DFT results

Compound	Symmetry	Case	Theory	Remark	Result	measured
Cu$_{2}$AlBS$_{4}$	I$\bar{4}$2m	-	r2SCAN+rVV10	-	total magnetic moment per atom 0.00 μB per atom	-
beryllium telluride	F$\bar{4}$3m	-	r2SCAN	-	calculated band gap 2.38 eV	band gap = 2.7 eV (zincblende)
manganese(II) chromate	P2$_{1}$/c	-	r2SCAN+rVV10	-	density 5.13 g/cm^3; energy relative to competing phases 18 meV per atom; crystal binding energy relative to isolated atoms 5.24 eV atom⁻¹	-
LiCuMnF$_{6}$	P4$_{2}$nm	-	r2SCAN	-	total magnetic moment per atom 0.00 μB per atom	-
Cs$_{3}$Al$_{4}$Rh$_{2}$F$_{21}$	C222$_{1}$	-	r2SCAN+rVV10	-	K$_{0}$ 50 GPa	-
W3Mo2Se6Cl6	P31m	-	r2SCAN+rVV10	-	maximum atomic magnetic moment μ$_{max}$ 1.82 Bohr magnetons; J$_{s}$ 0.00 T	-
ZnSeO$_{3}$·H$_{2}$O	P2$_{1}$/c	-	r2SCAN+rVV10	-	density 4.09 g/cm^3; energy relative to competing phases 6 meV per atom; crystal binding energy relative to isolated atoms 3.73 eV atom⁻¹	density = 3.83 g/cm³ (monoclinic)
SrEuCu$_{4}$O$_{4}$	I$\bar{4}$m2	-	r2SCAN	-	total magnetic moment per atom 0.70 μB per atom	-
MgP$_{2}$	P2$_{1}$/c	-	r2SCAN	-	total magnetic moment per atom 0.00 μB per atom	-
CaNiF5	Immm	-	r2SCAN+U	-	total magnetic moment per atom 0.00 μB per atom	-
Rb$_{2}$CoPdF$_{6}$	C2/m	-	r2SCAN+U	-	formation energy -2.37 eV atom⁻¹	-
boron fluoride oxide	Pnma	-	r2SCAN+rVV10	-	mean atomic volume 10.3 Å3/atom	-
MgIn$_{3}$	Pmmn	-	PBE	-	total magnetic moment per atom 0.00 μB per atom	-
NbNi$_{2}$Be$_{3}$	Pmn2$_{1}$	-	r2SCAN	-	calculated band gap 0.00 eV	-
MnCuP	Pnma	-	PBE	-	formation energy -0.21 eV atom⁻¹	-
Cs2KAlAs2	Ibam	gap: HSE06, wavelength: 589, thickness: 500	r2SCAN+rVV10	-	calculated Kane energy parameter of the lowest vertical band-to-band transition 0.00 eV	-
LuAlF$_{6}$	Imma	-	r2SCAN	-	mean atomic volume 18.4 Å3/atom	-
Li$_{2}$Cr$_{3}$S$_{6}$	C2/m	-	PBE	-	formation energy -0.91 eV atom⁻¹	-
Mn$_{3}$Rh$_{3}$S$_{8}$	R$\bar{3}$m	-	r2SCAN+rVV10	-	density 4.85 g/cm^3; energy relative to competing phases 18 meV per atom; crystal binding energy relative to isolated atoms 4.56 eV atom⁻¹; Fermi-level density of states 0.22 per eV per atom	-
MnSc3C4	Immm	-	r2SCAN	-	K$_{0}$ 167 GPa	-
Na$_{2}$BeC$_{4}$	I$\bar{4}$2d	-	PBEsol	-	density 1.45 g/cm^3	-
erbium trichloride	P6$_{3}$/mcm	-	vdW-DF3-opt2	4f levels left out	calculated band gap 3.43 eV	-
MnTeO3	Pnma	-	r2SCAN+U	-	formation energy -1.55 eV atom⁻¹	-
MnFeO$_{2}$	I$\bar{4}$2d	-	r2SCAN+U	-	calculated band gap 0.16 eV	-